When LaZrScSi (C2/m) (2 + 2 superlattice) is calculated with r2SCAN, the average volume per atom is 25.1 A^3/atom.
We ran HSE06 on Ag4SiGeS2Te4 (Cm) (2 + 2 superlattice) and found that its average volume per atom is 27.6 A^3/atom.
We ran PBEsol on ZnSnTe2 (R-3m) (2 + 2 superlattice) and found that its average volume per atom is 26.6 A^3/atom.
When SrO2 (C2/c) is calculated with PBEsol, the average volume per atom is 14.8 A^3/atom. In experiments on SrO2 (I4/mmm), the volume is 13.76 Å³/atom (diffraction).
When Zr2SiGe (P21/c) (2 + 2 superlattice) is calculated with PBEsol, the average volume per atom is 17.8 A^3/atom.
When Sc6AsPS4 (Pmmn) (2 + 2 superlattice) is calculated with PBEsol, the average volume per atom is 17.8 A^3/atom.
We ran PBEsol on BaPdAgSb2 (P4/nmm) and found that its average volume per atom is 24.7 A^3/atom.
When NaLiSc2S4 (P3m1) (1 + 1 superlattice) is calculated with MACE-MPA-0 (machine-learned potential), the average volume per atom is 19.7 A^3/atom.
We ran PBEsol on BaSrCu2Si4 (Amm2) (1 + 1 superlattice) and found that its average volume per atom is 19.5 A^3/atom.
We ran HSE06 on Fe6SiGe (Pm-3) (1 + 1 superlattice) (remark: doubtful) and found that its average volume per atom is 12.5 A^3/atom.
When In2Ag3Au3Sb2 (P21/m) (2 + 2 superlattice) is calculated with PBEsol (remark: doubtful: it relaxed to a cell whose proportions differ from the given one's by over 8%), the average volume per atom is 20.4 A^3/atom.
When PdAu (Pm-3m) (1 + 1 superlattice) is calculated with PET-OMat-S (machine-learned potential), the average volume per atom is 16.6 A^3/atom.
We ran r2SCAN on Sc4Au2ZnAl (R-3m) and found that its average volume per atom is 19.2 A^3/atom.
We ran PBEsol on hexagonal β-CuCNS and found that its average volume per atom is 16.6 A^3/atom. Experimentally, CuCNS (Pbca) has a volume of 16.53 Å³/atom (diffraction).
We ran PET-OMAD-S (machine-learned potential) on Ca2Ga4SnGe (Cmmm) and found that its average volume per atom is 20.3 A^3/atom.
We ran rVV10 on ZrTiSe2S2 (P21/m) (2 + 2 superlattice) and found that its average volume per atom is 22.9 A^3/atom.
When Ag3Al (Pmmn) is calculated with EAM (force field), the average volume per atom is 17.1 A^3/atom.
We ran HSE03 on Ni3Pd3Cd2 (P-6m2) (1 + 1 superlattice) and found that its average volume per atom is 15.4 A^3/atom.
We ran r2SCAN on AgAuIn4 (P-6m2) (3 + 3 superlattice) and found that its average volume per atom is 22.8 A^3/atom.
When ZnSiPSb (Cc) is calculated with MACE-MPA-0 (machine-learned potential), the average volume per atom is 23.4 A^3/atom.
When TaNbPd (P4/mbm) (1 + 1 superlattice) is calculated with SCAN, the average volume per atom is 17.2 A^3/atom.
We ran PBEsol on LaYScGaC (Pmm2) (2 + 2 superlattice) and found that its average volume per atom is 22.0 A^3/atom.
When HfS2 (P63/mmc) is calculated with rev-vdW-DF2, the average volume per atom is 22.0 A^3/atom.
We ran HSE06 on Ca2La2Zn2Al (R-3m) (2 + 2 superlattice) and found that its average volume per atom is 29.5 A^3/atom.